Task: estimate the PBEsol result for a (111) film of LaH2 (ca. 10 Å thick).
Answer: cell parameter a 3.956 Å and vertical height h between the lowest and highest atoms 8.002 Å

Task: estimate the MACE-MPA-0 (machine-learned potential) result for a neutral cadmium-on-tin antisite in MgCdSnSiO6 (R3) (pure-element reservoirs, 70-atom supercell).
Answer: formation energy 3.55 eV

Task: estimate the PBE result for Co4C (Pm-3m).
Answer: DOS near EF (about ±0.4 eV) 1.329 states/eV per atom, spin polarization near the Fermi level -56.17 % and max. atomic spin moment ms 2.026 Bohr magnetons

Task: estimate the r2SCAN+D3(BJ) result for sulfur-site arsenic (site 2 of 3) in Sn4S3Se4Te (P3m1) (doped with 11.1% arsenic).
Answer: DOS near EF (about ±0.4 eV) 0.240 states/eV per atom

Task: estimate the PBE result for the (010) surface of brookite TiO2 (Pbca) (4.6 Å film).
Answer: calculated energy band gap 3.31 eV
Experiment gives bulk TiO2 (brookite, Pbca) a band gap of 3.2 eV.

Task: estimate the PET-MAD-S 1.6+D3(BJ) (machine-learned potential) result for a neutral sulfur vacancy defect in Al2SeS (R3m) (pure-element reservoirs, 28-atom supercell).
Answer: formation energy 4.31 eV

Task: estimate the MS2 result for Al6PAs5 (Pm).
Answer: calculated maximum gap around the Fermi energy 1.704 eV and calculated energy separation between the highest filled and lowest empty states 1.704 eV

Q: What does vdW-DF-cx give for the (110) face of GeSiO4 (C2221) (slab thickness = 5.1 Å)?
A: The CBM depth below vacuum is 4.23 eV.

Task: estimate the PBE result for a (001) film of Ta2NbGe6 (about 14 Å thick ({0001} on the underlying hexagonal axes), with Hf for the outermost Ta).
Answer: nearest-neighbor distance averaged over all atoms 2.694 Å, vertical height h between the lowest and highest atoms 11.63 Å and nearest-neighbour separation between a substitutional atom and the host film 2.704 Å

Task: estimate the PBEsol result for ScAuSi (P-6m2).
Answer: enthalpy of formation -0.83 eV per atom

Q: What does PBE+D3(BJ) give for a sheet of InSbTe3 (C2/m) (1 monolayer)?
A: The work function φ is 4.94 eV.

Task: estimate the HSE06@PBE result for Zn5SeTe4 (I-4).
Answer: calculated direct gap Eg,dir 2.155 eV

Task: estimate the HSEsol result for a sheet of CdCl2-type CdBr2 (R-3m) (1 layer).
Answer: calculated energy band gap 4.47 eV
When bulk CdBr2 (R-3m) is measured, the optical gap is 4.96 eV (lowest exciton absorption band).

Task: estimate the PBE+D3(BJ) result for a (110) film of AlAs (ca. 14 Å thick).
Answer: CBM depth below vacuum 4.41 eV

Q: What does PBEsol give for the (010) face of WMo (Cmme) (slab thickness = 4.4 Å)?
A: The DOS near EF (about ±0.2 eV) is 0.980 states/eV per atom.

Q: What does r2SCAN+rVV10 give for a neutral Mo-on-W antisite in MoWSi4 (Cmmm) (36-atom cell)?
A: The DOS near EF (about ±0.4 eV) is 0.094 states/eV per atom.